First-principles data

Compound & Symmetry & Theory & Remark & Top optical phonon [cm-1] & measured \\
\hline
CaAl$_{4}$S$_{7}$ & Pmn2$_{1}$ & DFT (r2SCAN) & without LO-TO splitting & 543 & - \\
ordered Ba$_{0.75}$Sr$_{0.25}$F$_{2}$ & I4/mmm & DFT (r2SCAN) & without LO-TO splitting & 327 & - \\
Fe$_{4}$Cu$_{3}$HoO$_{12}$ & Im-3, no. 204 & r2SCAN+U & without LO-TO splitting & 612 & - \\
MgGa$_{2}$ & P6$_{3}$/mmc & DFT (r2SCAN) & has imaginary modes; without LO-TO splitting & 225 & - \\
CaYMo$_{2}$O$_{8}$ & I$\bar{4}$ & r2SCAN+U & without LO-TO splitting & 881 & - \\
YTiO$_{3}$ & Cc & r2SCAN+U & without LO-TO splitting & 730 & YTiO3 (Pnma): highest zone-centre phonon 650 cm⁻¹ (single crystal, 80 K, polarized Raman scattering) \\
YScO3 & R-3 & DFT (r2SCAN) & without LO-TO splitting & 620 & - \\
Ca2HfMoO6 & P21/c & r2SCAN+U & without LO-TO splitting & 792 & - \\
PdGe2 & Fm-3m & DFT (r2SCAN) & without LO-TO splitting & 169 & - \\
CuP$_{2}$O$_{6}$ & C2/c & DFT (r2SCAN) & without LO-TO splitting & 1313 & - \\
Mg$_{2}$ScNbO$_{6}$ & R3 & DFT (r2SCAN) & without LO-TO splitting & 773 & - \\
WO$_{3}$ & P2$_{1}$/c & DFT (r2SCAN) & without LO-TO splitting & 1045 & - \\
LaCuO$_{3}$ & Pm$\bar{3}$m & DFT (r2SCAN) & has imaginary modes; without LO-TO splitting & 629 & - \\
Mg$_{2}$Mn$_{3}$ScS$_{8}$ & C2/m & DFT (r2SCAN) & has imaginary modes; without LO-TO splitting & 367 & - \\
ZnAlON & Pmc2$_{1}$ & DFT (r2SCAN) & without LO-TO splitting & 778 & - \\
Bi$_{2}$NiTeO$_{8}$ & Cmmm & r2SCAN+U & has imaginary modes; without LO-TO splitting & 668 & - \\
FeCr$_{2}$S$_{4}$ & C2/m & r2SCAN+U & without LO-TO splitting & 369 & FeCr2S4 (cubic spinel, Fd-3m): highest zone-centre phonon 380 cm⁻¹ (single crystal, FIR reflectivity) \\
Sr$_{3}$MgIrO$_{6}$ & R$\bar{3}$c & PBEsol+U & without LO-TO splitting & 648 & - \\
MgMn3F8 & Pm-3m & r2SCAN+U & has imaginary modes; without LO-TO splitting & 452 & - \\
Ti$_{2}$TeS$_{6}$ & C2/m & r2SCAN+rVV10 & without LO-TO splitting & 365 & - \\
BaCuScTeSe2 & Cmcm & r2SCAN+rVV10 & without LO-TO splitting & 247 & - \\
BiPdTeO$_{6}$ & P$\bar{3}$1c & DFT (r2SCAN) & has imaginary modes; without LO-TO splitting & 666 & - \\
YInS$_{3}$ & P2$_{1}$/m & r2SCAN+rVV10 & without LO-TO splitting & 379 & - \\
GdFe$_{4}$B & P6/mmm & DFT (r2SCAN) & without LO-TO splitting & 604 & - \\
NaSm$_{3}$SiS$_{7}$ & P6$_{3}$ & DFT (r2SCAN) & without LO-TO splitting & 555 & - \\
Ni(VO)2(PO4)2 & P21/c & r2SCAN+U & without LO-TO splitting & 1167 & - \\
CuHg2BS4 & I-4 & DFT (r2SCAN) & without LO-TO splitting & 600 & - \\
LaRh3B2 & P6/mmm & DFT (r2SCAN) & without LO-TO splitting & 549 & - \\
TiAg$_{2}$I$_{6}$O$_{18}$ & R-3, no. 148 & DFT (r2SCAN) & without LO-TO splitting & 809 & - \\
ordered ZrSe$_{0.5}$S$_{1.5}$ & Pmn2$_{1}$ & r2SCAN+rVV10 & without LO-TO splitting & 339 & - \\
spinel MgIn2O4 & Fd-3m & DFT (r2SCAN) & without LO-TO splitting & 596 & - \\
EuMg$_{2}$Sb$_{2}$ & P$\bar{3}$m1 & r2SCAN+rVV10 & without LO-TO splitting & 241 & - \\